Formula  Space group  System  experimental value  Theory  Remark  Result
tungsten triselenide (WSe3)  P6/mmm  -  -  PBEsol  -  density of electronic states g(E) within roughly 0.4 eV on either side of the Fermi level 0.710 states/eV per atom; Voigt–Reuss–Hill shear modulus 31.25 GPa; polycrystalline Young's modulus (Hill) 80.18 GPa; elastic modulus C11 127.2 GPa; elastic modulus C12 31.79 GPa; elastic modulus C13 18.58 GPa
MoSTe  R3m  -  -  PBE0  -  computed electronic band gap 1.42 eV
CrLiOS  P3m1  -  -  r2SCAN  not the ground state; doubtful: it includes the strain energy of another functional's geometry  formation energy from the elements -1.61 eV/atom
Ge2C3  R3m  -2% biaxial strain parallel to (0001)  -  rVV10  -  volume 11.3 A^3/atom
PtPbBr6  R-3m  -  -  HSE06@PBE  -  computed E_g (direct) 2.074 eV
SnBrI  -  sheet  -  PBEsol  doubtful  EA 4.13 eV
rhombohedral Sb  R-3m  -  -  PBEsol  doubtful  density of electronic states g(E) within roughly 0.4 eV on either side of the Fermi level 0.197 states/eV per atom
V2HfH4  I4_1/a  +2% biaxial strain parallel to (100)  -  MACE-MPA-0 (machine-learned potential)  -  volume 8.4 A^3/atom
CrTiCa2O6  P4/mmm  -  -  PBE  -  unit cell dimension a 3.829 Å; c 7.689 Å; ρ_calc 4.065 g/cm3; ⟨d_NN⟩ 2.063 Å
Al2InP3  Pmm2  -3.6% biaxial strain parallel to (010)  -  PBE  without LO-TO splitting  highest phonon wavenumber at q = 0 (without LO–TO splitting) 452 cm^-1
Si2TeO3  C2  -  -  MACE-MPA-0 (machine-learned potential)  -  Voigt–Reuss–Hill shear modulus 26.18 GPa; polycrystalline Young's modulus (Hill) 62.29 GPa; Hill-averaged Poisson ratio 0.190; polycrystalline longitudinal elastic wave velocity v_l 4.503 km s⁻¹; polycrystalline shear wave velocity 2.787 km s⁻¹; elastic Debye temperature θ_D 342.7 K
LuAlO3  R32  -  -  optB86b-vdW  -  directionally averaged hole effective mass (harmonic mean) 1.636 m0
CdTeMoO6  P-421m  +1.2% biaxial strain in the (001) plane  unstrained CdTeMoO6 (tetragonal, P-421m): density = 5.682 g/cm³ (X-ray density from lattice parameters); unstrained CdTeMoO6 (P-421m): a = 5.286, c = 9.066 Å (293 K, diffraction)  rev-vdW-DF2  -  unit cell dimension a 5.364 Å; c 8.983 Å; ρ_calc 5.550 g/cm3; ⟨d_NN⟩ 1.882 Å; smallest first-neighbour distance of molybdenum 1.729 Å; maximum first-shell bond length around molybdenum 1.876 Å
Pt2In3Sn  R3m  -  -  optB88-vdW  -  density of electronic states g(E) within roughly 0.2 eV on either side of the Fermi level 0.405 states/eV per atom
Co2LaYSi2  P4mm  P = 6 GPa  -  PBEsol  -  volume change -6.265 %
In4PAs3  P-43m  +0.8% uniaxial strain along [111]  -  GFN1-xTB (tight binding)  without LO-TO splitting  highest phonon wavenumber at q = 0 (without LO–TO splitting) 319 cm^-1
CuAlTe2  P3m1  +0.5% biaxial strain in the (0001) plane  -  LDA  -  lowest optical-branch frequency at the BZ center (negative for an imaginary mode) 31.74 cm^-1
Cd2SSe  P-6m2  -1.2% biaxial strain parallel to (0001)  -  PBEsol  -  energy relative to the unstrained structure 2.366 meV/atom; average in-plane stress (tensile positive) -1.480 GPa
Ge3Si3N8  C2  -  -  PBE0@PBE  -  computed electronic band gap 5.20 eV
diiron silicide (Fe2Si)  P6_3/mmc  P = 1.5 GPa  -  optB88-vdW  -  density of electronic states g(E) within roughly 0.2 eV on either side of the Fermi level 1.034 states/eV per atom; spin polarization near E_F -39.02 %; largest on-site spin moment 2.018 μ_B
HgPb4Se5  I4/mmm  -  -  PET-OMat-S (machine-learned potential)  -  elastic modulus C44 12.74 GPa; Hill-averaged Poisson ratio 0.303
CdI2-type nickel ditelluride  -  -1.5% biaxial strain parallel to (10-10)  -  LDA  -  lowest optical-branch frequency at the BZ center (negative for an imaginary mode) 86.64 cm^-1
Y10Ge3Si3  P-62m  -0.75% [0001] uniaxial strain  -  PBE  -  volume 24.8 A^3/atom
tin(IV) sulfide (SnS2)  -  2D sheet, ε_xx = +4%, other strain components zero, x ∥ shortest lattice vector  -  PBEsol0  -  ionisation energy 7.84 eV